crystal, space group, experiment, method, bulk modulus [GPa]
MnFe₃Si₄, "R3, #146", -, r²SCAN, 210
Ti₂Nb₂W₂HgBi, "Cmcm, #63", -, r²SCAN, 122
B₃AsP₂, "Cmc2₁, #36", -, r²SCAN, 160
BeAl₂SiN₄, "I4̄2m, #121", -, r2SCAN+rVV10, 221
Sc15VReRu8Pt7, R3m, -, GGA-PBEsol, 165
Zr₆Zn₂₃Si, "Fm3̄m, #225", -, r²SCAN, 114
La₃AsSe₃, "R3c, #161", -, r²SCAN, 65
K₂TiCl₄, "Pbam, #55", -, r2SCAN+U, 23
Ba₃ZnO₄, "Cmm2, #35", -, r²SCAN, 69
NbMn2Co4Bi4, P4/mmm, -, r²SCAN, 62
Mn₂Fe₃As₄, "P4₂/m, #84", -, r²SCAN, 68
Sr₂BeSi, "P6₃/mmc, #194", -, r2SCAN+rVV10, 31
orthorhombic CuGeO₃, "Pmma, #51", bulk modulus 40 GPa, r2SCAN+rVV10, 64
Y₉Al, "Cmmm, #65", -, r²SCAN, 43
Ca₂IrN, "Cmcm, #63", -, LDA, 80
CsHf₂Te₃, "P6̄m2, #187", -, r²SCAN, 41
Zr₁₃Nb₃N₁₆, "Pm3̄m, #221", -, GGA-PBEsol, 279
B1 CaSe, -, bulk modulus 51 GPa, r2SCAN+rVV10, 54
NbO-type MoN, -, "MoN (hexagonal delta, P63mc): bulk modulus 335 GPa (powder, synchrotron XRD in diamond-anvil cell)", GGA-PBEsol, 338
cubic RbMgF₃, -, -, r²SCAN, 76
K₂Pd₅AlAs₂, "I4/mmm, #139", -, r²SCAN, 32
WRu₇, "P6̄m2, #187", -, r²SCAN, 336
Mn₂RuSn, "I4̄m2, #119", -, r²SCAN, 135
Ni₄MnRe₄As₂TeO₂₈, "P312, #149", -, r2SCAN+U+rVV10, 67
ScVN, "P4/nmm, #129", -, r²SCAN, 181
UReB4, P2/m, -, r²SCAN, 247
HfAuGa, "P6₃mc, #186", -, r²SCAN, 135
Fe₂VAl, "P3̄m1, #164", -, r²SCAN, 236
Mg7PtV16O48, P-1, -, r²SCAN, 53
Li₆Ba₈Mg₂NF₂₃, "I4/mmm, #139", -, r²SCAN, 78
melanothallite (Cu₂OCl₂), -, -, r²SCAN, 41
Sc2CrO6, I-42m, -, r²SCAN, 161